Computed values

1. Rb2MnCl5 [P4/mmm]: r2SCANh E_g (r2SCANh) 1.90 eV, difference between the direct and fundamental band gaps (r2SCANh) 0.04 eV
2. Na₃Ni₂AlO₆ [C2/m, monoclinic]: r2SCANh E_g (r2SCANh) 1.67 eV, difference between the direct and fundamental band gaps (r2SCANh) 0.12 eV
3. VCl₄ [P2/m, monoclinic]: r2SCANh E_g (r2SCANh) 1.91 eV, difference between the direct and fundamental band gaps (r2SCANh) 0.19 eV
4. EuCO3 [P21/m]: r2SCANh E_g (r2SCANh) 1.94 eV, difference between the direct and fundamental band gaps (r2SCANh) 0.00 eV
5. Fe3O4 [Imma]: r2SCANh E_g (r2SCANh) 0.28 eV, difference between the direct and fundamental band gaps (r2SCANh) 0.16 eV
6. layered Li₂MnO₃: r2SCANh E_g (r2SCANh) 3.81 eV, difference between the direct and fundamental band gaps (r2SCANh) 0.06 eV [observed: optical gap = 2.03 eV (roughly, at an unstated temperature, from the optical absorption edge)]
7. tavorite LiFe(SO₄)F [P1̄, triclinic]: r2SCANh E_g (r2SCANh) 2.89 eV, difference between the direct and fundamental band gaps (r2SCANh) 0.00 eV
8. BaFeO₃ [P3̄m1, trigonal]: r2SCANh E_g (r2SCANh) 1.88 eV, difference between the direct and fundamental band gaps (r2SCANh) 0.06 eV
9. Mg₂FeO₄ [C2/m, monoclinic]: r2SCANh E_g (r2SCANh) 2.09 eV, difference between the direct and fundamental band gaps (r2SCANh) 0.12 eV
10. TiOCl [Pmmn, orthorhombic]: r2SCANh E_g (r2SCANh) 1.64 eV, difference between the direct and fundamental band gaps (r2SCANh) 0.06 eV [observed: optical gap = 2.0 eV (at an unstated temperature, by optical spectroscopy)]